CaAg (Cmcm, no. 63) (+1% biaxial strain parallel to (001), zero out-of-plane strain) was studied in LDA, where its electronic density of states near the Fermi level (within about 0.2 eV) equals 0.572 states/eV per atom and its average Fermi velocity equals 5.588 10⁵ m/s.
InAlAsSb (R3m, no. 160) was studied in PBEsol, where its unit-cell edge length a equals 4.327 Å, its lattice constant c equals 21.07 Å, its calculated density equals 4.934 g/cm³ and its ⟨d$_{NN}$⟩ equals 2.552 Å.
Within AM05, AgAlS$_{2}$ (P3m1, no. 156) (+2% axial strain in the [1$\bar{1}$00] direction) is found to have an E$_{strained}$ − E$_{unstrained}$ of 2.157 meV atom⁻¹ and a uniaxial stress (tension positive) of 1.922 GPa.
When CrN (Fm-3m) is measured, the ordered moment is 2.4 μB (for Cr, in the orthorhombic phase below the Néel point, by neutron diffraction). Within HSE06, cubic CrN (remark: not the ground state) is found to have a highest spin moment of any atom of 2.819 Bohr magnetons.
Within PBEsol, Au$_{9}$Ag$_{2}$PdIn$_{3}$ (P3m1, no. 156) is found to have an electronic density of states near the Fermi level (within about 0.4 eV) of 0.343 states/eV per atom.
Within HSE06@PBE, BaSrZr$_{2}$O$_{6}$ (Imm2, no. 44) is found to have a computed band gap of 5.31 eV.
Within PBE, HfMoN$_{2}$ (P$\bar{6}$m2, no. 187) ((0001) plane strained biaxially by -3%) is found to have a V/N of 12.2 Å³ per atom.
Experiment gives ZrTiO4 (Pbcn) a formation enthalpy of -3.4964 eV/atom (298 K). Within PBEsol, ZrTiO4 (P-4m2) (remark: doubtful: it includes the strain energy of another functional's geometry) is found to have an enthalpy of formation of -3.20 eV per atom.
Within LDA, ordered Sc$_{0.5}$In$_{0.5}$N (P4/mmm, no. 123) (+1% axial strain in the [110] direction) (remark: doubtful) is found to have a directional harmonic mean hole mass ⟨1/m$_{h}$*⟩⁻¹ of 0.560 mₑ.
Within PET-MAD-S 1.6+D3(BJ) (machine-learned potential), a sheet of GeAsSe (+1% biaxial strain in its plane) is found to have a wavenumber of the lowest-lying optical phonon at the Brillouin zone centre (negative if imaginary) of 34.78 cm-1.
Pb$_{2}$Nb$_{2}$O$_{7}$ (Fd$\bar{3}$m, no. 227) ((001) plane strained biaxially by -1.6%) was studied in HSE06@PBE, where its computed smallest valence-to-conduction band gap at the same k-point equals 2.526 eV.
Within CHGNet 0.3.0 (machine-learned potential), Ga3NO3 (R-3m) (-1% uniaxial strain along [11-20]) is found to have an E$_{strained}$ − E$_{unstrained}$ of 0.637 meV atom⁻¹ and a uniaxial stress (tension positive) of -1.849 GPa.
Within revPBE, Mg2Hg2Se3Te (Cm) (remark: doubtful) is found to have a directional harmonic mean hole mass ⟨1/m$_{h}$*⟩⁻¹ of 0.236 mₑ.
hexagonal WC (P$\bar{6}$m2, no. 187) (+1% biaxial strain parallel to (0001), zero out-of-plane strain) was studied in r²SCAN, where its electronic density of states near the Fermi level (within about 0.2 eV) equals 0.137 states/eV per atom, its E$_{strained}$ − E$_{unstrained}$ equals 6.106 meV atom⁻¹ and its average in-plane stress (tensile positive) equals 9.205 GPa.
HgAl2S4 (I-4) (at 2 GPa) was studied in optB88-vdW (remark: doubtful), where its directional harmonic mean hole mass ⟨1/m$_{h}$*⟩⁻¹ equals 0.508 mₑ.
Within PW91, ThCr2Si2-type BaRh$_{2}$As$_{2}$ (I4/mmm, no. 139) (+2% axial strain in the [100] direction) is found to have a computed band gap of 0.00 eV.
LaAl$_{2}$B (P6$_{2}$22, no. 180) ([11$\bar{2}$0] axis strained by +2%, remaining dimensions unchanged) was studied in PET-OMAD-S (machine-learned potential), where its E$_{strained}$ − E$_{unstrained}$ equals 3.557 meV atom⁻¹ and its uniaxial stress (tension positive) equals 3.061 GPa.
LaYSc$_{2}$O$_{6}$ (P$\bar{3}$m1, no. 164) was studied in revPBE, where its computed smallest valence-to-conduction band gap at the same k-point equals 3.369 eV.
Within optB88-vdW, ordered MoS$_{1.5}$Se$_{0.5}$ (Imm2, no. 44) is found to have a computed smallest valence-to-conduction band gap at the same k-point of 1.248 eV.
Experiment gives ZnRh2O4 (Fd-3m) a volume of 11.12 Å³/atom (diffraction). Within PBEsol, ZnRh$_{2}$O$_{4}$ spinel is found to have a V/N of 10.9 Å³ per atom.
Within PBE, In$_{3}$Al$_{2}$As$_{4}$P (R3m, no. 160) is found to have an enthalpy of formation of -0.32 eV per atom.
Within PBE, In$_{2}$Ga$_{2}$AlN$_{5}$ (C222$_{1}$, no. 20) (+1% axial strain in the [010] direction) is found to have a d$_{max}$ from N to its first coordination shell of 2.164 Å and an average strain perpendicular to the loading direction of -0.377 %.
A two-dimensional crystal of Ga$_{3}$Sb$_{2}$N was studied in PBEsol, where its ⟨d$_{NN}$⟩ equals 2.079 Å, its vertical height h between the lowest and highest atoms equals 0.000 Å, its unit-cell edge length a equals 6.870 Å and its avg. NN distance at the Sb site (3 neighbors) equals 2.540 Å.
Ta$_{2}$NbN$_{3}$ (P$\bar{6}$2m, no. 189) (under 2 GPa) was studied in PBEsol, where its volume change equals -0.604 %.
Within LDA, ordered MgS$_{0.6}$Se$_{0.4}$ (R3m, no. 160) is found to have an enthalpy of formation of -1.42 eV per atom.
Zr2Ti3N5 (R-3m) was studied in PBE, where its V/N equals 10.6 Å³ per atom.
Experiment gives unstrained As2Se3 (C2/m) a volume of 23.13 Å³/atom (diffraction). Within PET-OMat-S+D3(BJ) (machine-learned potential), As$_{2}$Se$_{3}$ (C2/m, no. 12) ((100) plane strained biaxially by -2%) is found to have a V/N of 22.7 Å³ per atom.
Within PBE, MnCoPdNi (Pmmm) (-3% biaxial strain in the (100) plane) (remark: doubtful) is found to have a spin polarization ratio near the Fermi energy of -41.88 %.
Experimentally, TlMnF3 (Pm-3m) has an ordered moment of 4.9 μB (cubic perovskite, for Mn, 4.2 K, neutron diffraction). cubic perovskite TlMnF$_{3}$ was studied in PBE (remark: not the ground state), where its G$_{H}$ equals 23.41 GPa, its modulus of elasticity (Hill average) equals 62.69 GPa, its elastic constant C$_{11}$ equals 98.62 GPa, its elastic constant C$_{12}$ equals 48.03 GPa, its elastic constant C$_{44}$ equals 22.23 GPa and its highest spin moment of any atom equals 4.225 Bohr magnetons.
Within PBEsol, MnFe$_{2}$CoGe$_{2}$ (P3m1, no. 156) is found to have a unit-cell edge length a of 3.994 Å, a lattice constant c of 4.951 Å, a calculated density of 9.002 g/cm³ and a ⟨d$_{NN}$⟩ of 2.417 Å.
Ir$_{5}$NiIn$_{2}$C$_{2}$ (P4/mbm, no. 127) was studied in PBE, where its V/N equals 13.6 Å³ per atom.
Within PBEsol, WHfCN (R3m) is found to have a V/N of 10.9 Å³ per atom.